Calculated properties

## Cd3Hg2Te5(1 0 0) surface (Imm2), 4.6 Å film
HSE06 hybrid DFT results
computed band gap: 2.38 eV

## NaCoNi2O6 (C2/m)
r²SCAN+rVV10 results
computed band gap: 1.16 eV

## MgScGa(10-10) surface (P63/mmc), 12.3 Å film
SCAN+rVV10 results
computed band gap: 0.00 eV

## Rh4PtAl5 (P4/mmm)
BEEF-vdW results
computed band gap: 0.00 eV

## Co2Pt3Ni4(0 0 1) surface (C2/m), 11.1 Å film
HSE06 hybrid DFT results
computed band gap: 0.00 eV

## Pd2Au2Bi, (100)-oriented film, about 14 Å thick (on the ordered crystal's own axes)
HSE06 hybrid DFT results
computed band gap: 0.00 eV

## La3Rh4Ga2 (C2/m)
HSEsol results
computed band gap: 0.00 eV

## PtB, (11-20)-oriented film, about 9 Å thick, with Ni for the outermost Pt
HSE06 hybrid DFT results
computed band gap: 0.00 eV

## VMoRu (P4/nmm), (100) surface, 12.1 Å film
HSE06 hybrid DFT results
computed band gap: 0.00 eV

## Sn2S3 (R-3)
DSH results
computed band gap: 0.91 eV
lab value: Sn2S3 (Pnma): band gap = 1.15 eV (powder, optical measurement)

## ScTaO4 (Pmn21), (100) surface, 7.8 Å film
sX-LDA results
computed band gap: 5.78 eV

## Ti3Co2Ga3(10-10) surface (P-62m), 22.8 Å film
HSE06 hybrid DFT results
computed band gap: 0.00 eV

## InAlS2 (I4/mcm), (100) surface, 3.9 Å film
r2SCAN meta-GGA results
computed band gap: 0.72 eV

## CoI3 (R-3), sheet, 1 layer
HSE06 hybrid DFT results
computed band gap: 1.88 eV

## MnP-type VS(1 1 0) surface, 6.9 Å film
HSE06 hybrid DFT results
computed band gap: 0.00 eV

## SrCaAuAl(0 1 0) surface (Amm2), 4.4 Å film
HSE06 hybrid DFT results
computed band gap: 0.00 eV

## Na2AgPO4(1 0 0) surface (I-42m), 9.6 Å film
HSE06 hybrid DFT results
computed band gap: 2.66 eV

## Sr6SSe3Te2 (C2/m)
r2SCAN meta-GGA results
computed band gap: 2.27 eV

## MgTaPt2(1 1 0) surface (P4/mmm), 12.1 Å film
r²SCAN+SOC results
computed band gap: 0.00 eV

## LaY2In(1 0 0) surface (I-4m2), 4.8 Å film
HSE06 hybrid DFT results
computed band gap: 0.00 eV

## ZnHg3S2Se2 (C2)
HSE06 hybrid DFT results
computed band gap: 0.70 eV

## Hf2Ta2TeSe (Imma)
HSE06+D3(BJ) results
computed band gap: 0.00 eV

## NaLiReI6 (P312)
HSE06 hybrid DFT results
remark: not the ground state
computed band gap: 2.25 eV

## Fe3Co2Ni (P3m1)
r2SCAN meta-GGA results
remark: not the ground state
computed band gap: 0.00 eV

## YGa3Cu4O8 (C2/m)
GW (G0W0 from PBEsol) results
computed band gap: 2.04 eV

## MgIn2Ru3Co6C3 (C2/m)
HSE06 hybrid DFT results
computed band gap: 0.00 eV

## scheelite SrWO4(1 0 1) surface, 14.8 Å film
HISS results
computed band gap: 6.87 eV

## RhPoBr (C2/m), 2D sheet, 3 layers
HSE06+D3 results
computed band gap: 1.56 eV

## W2Cr(0 0 1) surface (I4/mmm), 13.7 Å film
HSE06 hybrid DFT results
computed band gap: 0.00 eV

## MgCd2Zn2S5 (Cm)
HSE06 hybrid DFT results
computed band gap: 2.84 eV

## TiGeO4 (I41/a)
DD-r²SCANH results
computed band gap: 4.69 eV

## Zr2MoGe2(1 0 0) surface (P4/mbm), 10.2 Å film
HISS+SOC results
computed band gap: 0.00 eV